- Ir2RhCo4Ni [P4/mmm]: rMS-RPBEl density of states within about 0.4 eV of the Fermi level 1.160 states/eV per atom, spin polarisation near the Fermi level -16.44 %, largest spin moment on one atom 2.032 μB
- Pt3Zr5 [P-4m2]: PBEsol volume 19 Å³ per atom
- AuPt2, thin film exposing the (0001) face, approximately 14 Å thick, {111} in cubic notation, with palladium replacing the outermost platinum: HLE17 work function 5.8 eV
- AlNi2CuTe4 [I-4]: r2SCAN volume 25 Å³ per atom
- TiHf3S4Se4 [Cm], 2D sheet, 1L: PET-OMAD-S+D3(BJ) (machine-learned potential) energy of formation -1.3 eV per atom
- La2AgAl7 [P4mm]: r2SCAN lattice constant a 4.360 Å, lattice constant c 11.11 Å
- Cs2NaFeH6 [P-3m1], (11-20) surface, 12.3 Å film: HSE06 (remark: doubtful: it includes the strain energy of another functional's geometry) surface energy -0.3 J/m²
- USiS [P4/nmm], (100) surface, 3.7 Å thick: r2SCAN work function 4.7 eV
- Al2Ni2Y [I4/mmm], (100) surface, 6.0 Å thick: PBEsol work function 4.0 eV
- VTiC [I41md], (110) surface, 8.5 Å thick: vdW-DF-cx (remark: doubtful: it includes the strain energy of another functional's geometry) surface energy 2.6 J/m²
- ordered MoS1.5Se0.5 [Pmc21], neutral Se-on-S antisite (site 2 of 3), cell size N_atoms = 24: LDA theoretical widest gap near the Fermi level 0.655 eV, theoretical gap between filled and empty levels 0.655 eV [experiment: MoS1.5Se0.5 (alloy, P63/mmc): optical gap 1.79 eV (1 layer, photoluminescence)]
- TaHf4Se5Te5 [P3m1]: TASK (remark: doubtful: the cell's symmetry or starting geometry may have kept it from a lower structure) density of states within about 0.4 eV of the Fermi level 0.194 states/eV per atom